Simulation summary

[DFT (PBE)] orthorhombic ZrTi4N5(001) surface (space group Immm, no. 71), 15.3 Å slab: surface formation energy = 2.6 J/m2
[hybrid DFT (HSE06)] rhombohedral CoBi2SnO6 (space group R3, no. 146), neutral Bi-site vacancy (site 2 of 2), 30 atoms/cell (remark: doubtful: the run may have ended in a false, metastable or unconverged electronic or spin state): theoretical largest gap near EF = 1.267 eV, theoretical HOMO-LUMO gap = 1.267 eV, total spin magnetic moment of the cell = 8 μB, highest spin magnetic moment among all atomic sites = 3.382 μB
[DFT (PBEsol)] trigonal TaSi2C3(11-20) surface (space group P3m1, no. 156), 4.7 Å slab: average distance from each atom to its closest neighbor = 1.862 Å, slab thickness between the outermost nuclei = 3.356 Å, minimum interatomic distance = 1.799 Å
[DFT (LDA)] rutile IrO2: average DOS within approximately ±0.2 eV of the Fermi level = 0.449 states/eV per atom
[DFT (r2SCAN)] rhombohedral SnBiSbTe4 (space group R3m, no. 160): conduction-band effective mass = 0.15 m₀
[HSE06@PBE] rhombohedral CdZnTe2(11-20) surface (space group R3m, no. 160), 6.8 Å slab: valence band maximum below the vacuum level = 5.7 eV
[DFT (PBE)] orthorhombic TiNbSi2 (space group Immm, no. 71): average DOS within approximately ±0.2 eV of the Fermi level = 0.489 states/eV per atom, ⟨vF⟩ = 5.252 10⁵ m/s
[PW91] monoclinic Al6P2As3Sb (space group Cm, no. 8): conduction-band effective mass = 0.18 m₀
[r²SCAN+rVV10] BN (space group P-6m2), sheet, 3 layers: harmonic mean of the directional hole effective masses = 2.234 m₀
[PBE0] orthorhombic TiHfS4 (space group F222, no. 22): theoretical energy band gap = 1.2 eV
[PBE0@PBE] trigonal W2Se3Te (space group P3m1, no. 156), neutral Se-site vacancy (site 3 of 3), 24 atoms/cell: theoretical largest gap near EF = 1.575 eV, theoretical HOMO-LUMO gap = 1.575 eV
[vdW-DF2] chalcopyrite LiGaSe2(110) surface, 10.4 Å slab: valence band maximum below the vacuum level = 6.1 eV
[DFT (PBE)] orthorhombic Nb2O5 (space group Pmmn, no. 59) (remark: doubtful: it includes the strain energy of another functional's geometry): E_form = -2.7 eV atom⁻¹; vs measured: Nb2O5 (phase not stated): formation enthalpy -1940 kJ/mol (298 K)
[DFT (PBE)] orthorhombic CoPtGeSi(100) surface (space group Pmn21, no. 31), 7.0 Å slab: vacuum work function = 4.7 eV
[WC] In2CTe (space group R3m), (11-20) surface, 5.9 Å film: valence band maximum below the vacuum level = 4.5 eV
[DFT (PBE)] B33 HfNi (space group Cmcm, no. 63): E_form = -0.5 eV atom⁻¹; vs measured: formation enthalpy -96.7 kJ/mol (by direct synthesis calorimetry)
[PBEsol+U] TiO (space group P-6m2), (11-20) surface, 8.4 Å film: average DOS within approximately ±0.2 eV of the Fermi level = 0.692 states/eV per atom
[DFT (PBE)] orthorhombic WTiIr2O8 (space group Immm, no. 71), neutral O-site vacancy (next to 1 Ir, 1 Ti and 1 W), 24-atom cell, μi = μi(pure element) (remark: doubtful: it includes the strain energy of another functional's geometry): formation energy = 3.6 eV
[DFT (PBE)] orthorhombic ZrTiO4 (space group Pmc21, no. 26), P substituting for O (next to 2 Zr), doped with 12.5% phosphorus: theoretical HOMO-LUMO gap = 0.000 eV
[r²SCAN+D3(BJ)-ATM] 4H-GaSe, isolated sheet, 3 ML: conduction-band effective mass = 0.15 m₀
[optB88-vdW] trigonal HfTaSe4 (space group P-3m1, no. 164), S substituting for Se (next to 3 Hf), 1/16 substitution: ΔE_sub = -0.7 eV
[DFT (r2SCAN)] triclinic SnSi2CGe2 (space group P1, no. 1), Al substituting for Sn (next to 2 C and 2 Ge), 1/6 substitution: lattice parameter along the a axis = 3.703 Å, b lattice parameter = 7.530 Å, unit cell dimension c = 8.536 Å, average distance from the impurity site to the 4 nearest atoms = 2.324 Å, volumetric strain based on volume per atom = -1.730 %
[SevenNet-0 (machine-learned potential)] hexagonal-diamond Ge(10-10) surface (space group P63/mmc, no. 194), 3.5 Å slab, dangling bonds saturated with H: surface energy referenced to the bulk and molecular H2 = 0.032 J/m2
[HSE03] CaSb2, thin film exposing the (010) face, roughly 9 angstroms thick (remark: doubtful: this k-mesh is coarse for a metal): vacuum work function = 3.9 eV